{"compound": "wurtzite GaN", "space_group": "P63mc", "system": "+1% uniaxial strain along [0001]", "method": "GFN1-xTB (tight binding)", "volume [Å³/atom]": 13.0, "expt.": "unstrained GaN (P63mc): volume = 11.52 Å³/atom (diffraction)"}
{"compound": "orthorhombic Ru2IrNi", "space_group": "Pmm2", "system": "uniaxially strained by +0.5% along [100]", "method": "PET-OMat-S (machine-learned potential)", "volume [Å³/atom]": 13.4}
{"compound": "tetragonal ScBN2", "space_group": "P4/mmm", "method": "PBE", "elastic constant C33 [GPa]": 326.3, "elastic constant C44 [GPa]": 111.9}
{"compound": "monoclinic RuPdNi2Ge4", "space_group": "Pm", "method": "r²SCAN", "volume [Å³/atom]": 14.4}
{"compound": "hexagonal TlGaSSe", "space_group": "P-6m2", "method": "rVV10", "remark": "without LO-TO splitting", "highest zone-center phonon frequency [cm-1]": 290}
{"compound": "Mg5Se2Te3", "space_group": "C2/m", "method": "PBE", "remark": "without LO-TO splitting", "highest zone-center phonon frequency [cm-1]": 221}
{"compound": "orthorhombic Co3IrSi8", "space_group": "Cmmm", "method": "BLYP", "density of states within about 0.4 eV of the Fermi level [states/eV per atom]": 0.339}
{"compound": "WTe2", "system": "atomically thin sheet, biaxial in-plane strain ε = +0.75%", "method": "PBE", "hole mass (harmonic mean over directions) [m_e]": 0.398, "energy relative to the unstrained cell [meV/atom]": 0.849, "mean in-plane stress, positive in tension [N/m]": 0.760}
{"compound": "hexagonal GeSiO4", "space_group": "P63", "method": "SevenNet-0 (machine-learned potential)", "volume [Å³/atom]": 17.0}
{"compound": "CeCuSnH", "space_group": "P-3m1", "method": "SevenNet-l3i5+D3(BJ) (machine-learned potential)", "shear modulus (Hill average) [GPa]": 31.81, "Young's modulus (Hill average) [GPa]": 84.81, "elastic constant C11 [GPa]": 148.4, "elastic constant C12 [GPa]": 74.92, "elastic constant C13 [GPa]": 70.43, "elastic constant C33 [GPa]": 81.71}
{"compound": "tetragonal Sr2PbNbO6", "space_group": "I4/m", "method": "r²SCAN", "density [g/cm³]": 6.529, "mean distance to the nearest neighbour [Å]": 2.139, "lattice constant a [Å]": 5.834, "lattice constant c [Å]": 8.539, "shortest distance from Pb to another atom [Å]": 2.283}
{"compound": "ScInN2", "space_group": "R-3m", "system": "+1% biaxial strain in the (0001) plane", "method": "PBEsol", "lowest optical phonon at the zone centre (negative if imaginary) [cm⁻¹]": 101.1}
{"compound": "rock-salt YSe", "space_group": "Fm-3m", "method": "LDA", "bulk modulus [GPa]": 96, "expt.": "bulk modulus = 82 GPa (powder, high-pressure energy-dispersive XRD)"}
{"compound": "B2 NiAl", "system": "at p = 12 GPa", "method": "SCAN", "volume [Å³/atom]": 10.9, "expt.": "NiAl (Pm-3m) at ambient pressure: volume = 11.96 Å³/atom (diffraction)"}
{"compound": "RuNiSi2", "space_group": "P4/mmm", "method": "PBEsol", "resistivity times mean free path, ρλ (along c) [10⁻¹⁶ Ω m²]": 20.45}
{"compound": "ZrTaTi2Si4", "space_group": "Pmmm", "system": "at 8 GPa", "method": "PBEsol", "volume [Å³/atom]": 14.6}